Simulation summary

DFT-PBEsol predicts that tetragonal Al₂PAs (space group P-4m2, No. 115) (on the lattice of Ga2PAs) has a calculated Eg (direct) of 1.292 eV. LAK gives monoclinic Cd₂Ge₃O₈ (space group C2/m, No. 12) (+2.4% uniaxial strain along [100], other dimensions held) a calculated Eg (direct) of 2.448 eV. r²SCAN+D3(BJ) predicts that tetragonal carbon ditelluride (space group P4₂/mnm, No. 136) (at 0.5 GPa) has a calculated Eg (direct) of 1.539 eV. DD-RSH-CAM predicts that tetragonal C₅H₁₂Te₄ (space group I-4, No. 82) has a calculated Eg (direct) of 4.334 eV. DFT-HSE06 predicts that cubic Cs₂PbHgCl₆ (space group Fm-3m, No. 225) (-2.4% uniaxial strain along [111]) has a calculated Eg (direct) of 3.151 eV, a directional harmonic mean hole mass ⟨1/mh*⟩⁻¹ of 0.471 m₀, a strain energy per atom of 1.479 meV/atom and a longitudinal stress in uniaxial tension (+) or compression (−) of -0.529 GPa. DD-r²SCANH gives tetragonal silver indium diselenide (space group P4₂/m, No. 84) (+1% uniaxial strain along [100]) a calculated Eg (direct) of 4.348 eV. Measurements on unstrained AgInSe2 (chalcopyrite, I-42d) find a band gap of 1.24 eV (direct). DFT-HSE06 predicts that Pb2HgSTeSe (space group Cm) has a calculated Eg (direct) of 1.096 eV. DFT-HSE06 gives orthorhombic barium disilicide (at 6 GPa) a calculated Eg (direct) of 1.191 eV. When BaSi2 (Pnma) is measured, the smallest direct gap is 1.39 eV (film, 500 nm, 295 K, direct absorption edge from photocurrent spectrum). rMGGAC gives orthorhombic SbVO₄ (space group Cmc2₁, No. 36) (on the lattice of SbNbO4) a calculated Eg (direct) of 2.341 eV. DD-PBE0 predicts that TeBiCl (space group P3m1) has a calculated Eg (direct) of 1.876 eV. As measured, TeBiCl (P63mc) has a band gap of 0.77 eV (an absorption edge that doping may raise slightly, at 5 K, by infrared transmission, on thin flakes). DFT-PBEsol predicts that orthorhombic Bi₂GeO₅ (space group Cmc2₁, No. 36) (-1.2% uniaxial strain along [010]) has a calculated Eg (direct) of 2.566 eV. As measured, Bi2GeO5 (orthorhombic, Cmc21) has an optical gap of 3.35 eV (powder, nanostructure, from absorption edge near 370 nm, nanosheet microflowers, UV-vis diffuse reflectance). HSE06+D3 predicts that C4H4Cl2 (space group P-1) has a calculated Eg (direct) of 3.905 eV and a directional harmonic mean hole mass ⟨1/mh*⟩⁻¹ of 3.343 m₀. DFT-PBEsol predicts that trigonal Mg₃Cd₂ZnSe₆ (space group P3m1, No. 156) has a calculated Eg (direct) of 1.087 eV. TPSSh gives orthorhombic Fe₄Si₃Ge₃ (space group C222, No. 21) a calculated Eg (direct) of 0.666 eV. DFT-HSE06 gives Sn2LaTaO6 (space group R-3) a calculated Eg (direct) of 3.672 eV, a G_Hill of 30.41 GPa, a Young's modulus (Voigt–Reuss–Hill average) of 78.83 GPa, an elastic stiffness c11 of 116.4 GPa, an elastic stiffness c12 of 83.61 GPa and an elastic stiffness c13 of 26.19 GPa. DFT-HSE06 gives spinel CdAl2O4 (space group Fd-3m) (at 4 GPa) a calculated Eg (direct) of 4.634 eV, a G_Hill of 74.66 GPa, a Young's modulus (Voigt–Reuss–Hill average) of 200.6 GPa, an elastic stiffness c11 of 268.3 GPa, an elastic stiffness c12 of 185.9 GPa and an elastic stiffness c44 of 111.1 GPa. PBEsol+D3(BJ) predicts that triclinic C₇H₉NO₂S (space group P1, No. 1) has a calculated Eg (direct) of 4.126 eV. DFT-HSE06 gives rhombohedral BaMgSeSO₈ (space group R3, No. 146) (at 7.5 GPa) a calculated Eg (direct) of 6.770 eV. DD-r²SCANH predicts that tetragonal oxygen difluoride (space group P4₂/mnm, No. 136) has a calculated Eg (direct) of 3.731 eV. TASK predicts that monoclinic TlCu₃Se₂ (space group C2/m, No. 12) (+3% biaxial strain in the (001) plane) has a calculated Eg (direct) of 0.957 eV. HSE06+D3(BJ) gives trigonal Sn₄TeS₇ (space group P3m1, No. 156) a calculated Eg (direct) of 1.555 eV and a directional harmonic mean hole mass ⟨1/mh*⟩⁻¹ of 0.512 m₀. B1WC predicts that orthorhombic ZnHg₃Se₂Te₂ (space group Cmm2, No. 35) (remark: doubtful: the k-mesh, or the interpolation on it, may be too coarse) has a calculated Eg (direct) of 0.414 eV. DFT (LDA) predicts that orthorhombic GaAl₃P₄ (space group Pmm2, No. 25) (-1.5% biaxial strain in the (100) plane) has a calculated Eg (direct) of 1.251 eV. DFT-HSE06 predicts that trigonal SnGe₂SeTe₂ (space group P-3m1, No. 164) has a calculated Eg (direct) of 0.220 eV.